Computed values

tetragonal MnPd₃Zn₄ in P4/mmm (under biaxial strain of +2% in the (001) plane) was studied in PBEsol, where its cell length a equals 3.114 Å, its c-axis lattice parameter equals 11.33 Å, its density equals 9.606 g/cm³, its mean NN distance equals 2.613 Å, its minimum first-shell coordination distance d_min of Mn equals 2.598 Å and its maximum first-shell Mn–neighbour separation r_max equals 3.114 Å.
NaBa4Ta3O12 in Im-3m (+3% shear strain between [110] and [001]) was studied in r2SCAN, where its theoretical energy gap equals 3.46 eV.
Within PET-OMat-S (machine-learned potential), trigonal Ba₂PbS₃ in P-3m1 (P-3m1 ordered phase, 33% dissimilar pairs) is found to have a mean atomic volume of 31.4 Å^3/atom.
Within MACE-MPA-0 (machine-learned potential), tetragonal AgCu₂PTe₄ in I-42m (remark: without LO-TO splitting) is found to have an ω_max(Γ) of 275 cm^-1.
tetragonal TiMn₂In in P4/mmm (keeping the TiMn₂Al lattice) was studied in PBEsol (remark: doubtful), where its density of states within about 0.2 eV of the Fermi energy equals 0.579 states/eV per atom, its average Fermi velocity equals 2.425 10⁵ m/s, its spin polarization around the Fermi energy equals -45.19 %, its max. atomic spin moment ms equals 1.721 μB, its magneto-crystalline anisotropy energy per atom (positive values indicate an easy axis) equals 0.046 meV atom⁻¹ and its magnetocrystalline anisotropy constant K (K > 0 for an easy axis) equals 0.578 MJ/m³.
Within PBEsol, Na2Li2TiS2O2 in C2/m (at 16 GPa) is found to have a mean atomic volume of 11.3 Å^3/atom.
Ba2SnBi5 in I4mm was studied in PBEsol, where its E_f equals -0.53 eV per atom.
Within PET-OMAD-S (machine-learned potential), monoclinic La₃Al₂In₄ in C2/m is found to have an E_f of -0.44 eV per atom.
Within SCAN+rVV10, rhombohedral B₁₃C₂ in R-3m is found to have an E_f of -0.10 eV per atom.
monoclinic TaW₂S₆ in Cm (+1.6% [010] uniaxial strain, lateral dimensions fixed) was studied in r2SCAN+D3(BJ), where its density of states within about 0.2 eV of the Fermi energy equals 0.274 states/eV per atom, its strain energy equals 3.234 meV atom⁻¹ and its σ (uniaxial, tension positive) equals 3.680 GPa.
Within r2SCAN, monoclinic BaAl₂ZrO₆ in P2₁/c (at a pressure of 2.5 GPa) is found to have a theoretical minimum direct band gap of 4.700 eV.
Within MS2, orthorhombic C₂H₃As in Cmc2₁ is found to have a theoretical energy gap of 3.33 eV.
Within BLYP, tetragonal CrAu₂ in I4/mmm (remark: doubtful: it includes the strain energy of another functional's geometry) is found to have an E_f of 0.12 eV per atom.
orthorhombic CH₄N₂Se in Pmc2₁ (under +1.8% shear between [100] and [001]) was studied in HSE06+BSE, where its binding energy of the first direct exciton equals 1.040 eV, its optical gap (lowest bright exciton) equals 3.401 eV and its n(589 nm) with excitonic effects equals 2.049.
orthorhombic Mn₃Sn₂ in Pnma (under biaxial strain of -2.25% in the (001) plane) was studied in PBEsol, where its density of states within about 0.4 eV of the Fermi energy equals 0.974 states/eV per atom, its spin polarization around the Fermi energy equals -0.04 %, its max. atomic spin moment ms equals 2.273 μB, its strain energy equals 12.97 meV atom⁻¹ and its average in-plane normal stress (+ tensile, − compressive) equals -6.024 GPa. Experiment gives unstrained Mn3Sn2 (Pnma) an ordered moment of 3 μB (powder, for Mn, neutron diffraction at low temperature).
MnBeSe2 in P-4m2 (spins parallel) was studied in HSE06, where its max. atomic spin moment ms equals 4.466 μB.